[r2SCAN] TiTaTc2 (Fm-3m): volume per atom = 15.4 Å³/atom
[r2SCAN] tetragonal CaHf2Sn4 (I4/mmm): volume per atom = 24.3 Å³/atom
[r2SCAN+rVV10] TlSbSeS (P-1): volume per atom = 28.2 Å³/atom
[r2SCAN+rVV10] orthorhombic LiMg4Cu4Ge4 (Pmm2): volume per atom = 15.8 Å³/atom
[r2SCAN] tetragonal Ba2TaO4 (I4/mmm): volume per atom = 16.0 Å³/atom
[HSE06+D3] monoclinic Ga2As2H2ICl (Pm): volume per atom = 22.5 Å³/atom
[HSE06] rhombohedral mercury titanate (HgTiO3) (R-3): volume per atom = 12.3 Å³/atom
[r2SCAN] rhombohedral Sc3InTe6 (R3): volume per atom = 31.1 Å³/atom
[r2SCAN+rVV10] trigonal Cs2PtIr2Te6 (P-31m): volume per atom = 33.2 Å³/atom
[r2SCAN+rVV10] ThRhPd2 (P4/mmm): volume per atom = 17.8 Å³/atom
[r2SCAN+U] monoclinic iron orthoniobate (P2/c): volume per atom = 10.9 Å³/atom [lab value: volume = 10.82 Å³/atom (diffraction)]
[r2SCAN+rVV10] rhombohedral Ag4Sn (R-3m): volume per atom = 18.2 Å³/atom
[r2SCAN] ScBO3 (Cmcm): volume per atom = 10.4 Å³/atom [lab value: ScBO3 (R-3c): volume = 9.93 Å³/atom (diffraction)]
[r2SCAN] Sr2CaLaIr (P4/mmm): volume per atom = 40.3 Å³/atom
[r2SCAN] Cu2ZnSiTeSe3 (Cm): volume per atom = 22.4 Å³/atom
[r2SCAN] cubic Sc3TiN4 (Pm-3m): volume per atom = 10.8 Å³/atom
[r2SCAN] orthorhombic Tc8GeSi (Amm2): volume per atom = 14.0 Å³/atom
[r2SCAN+rVV10] Sc4SbTe3 (I4/mmm): volume per atom = 25.2 Å³/atom
[r2SCAN+rVV10] monoclinic CsNa3Ga4Sb16 (Pm): volume per atom = 31.6 Å³/atom
[r2SCAN] monoclinic AgGaSnSiP4 (Pc): volume per atom = 21.4 Å³/atom
[r2SCAN] CuS (F-43m): volume per atom = 17.2 Å³/atom [lab value: CuS (P63/mmc): volume = 17.01 Å³/atom (diffraction)]
[r2SCAN] cubic TiRuRhAl (F-43m): volume per atom = 13.8 Å³/atom
[r2SCAN] cubic Y8P6N (Fm-3m): volume per atom = 23.2 Å³/atom
[r2SCAN+rVV10] Ta2NiSe6 (P-3m1): volume per atom = 21.1 Å³/atom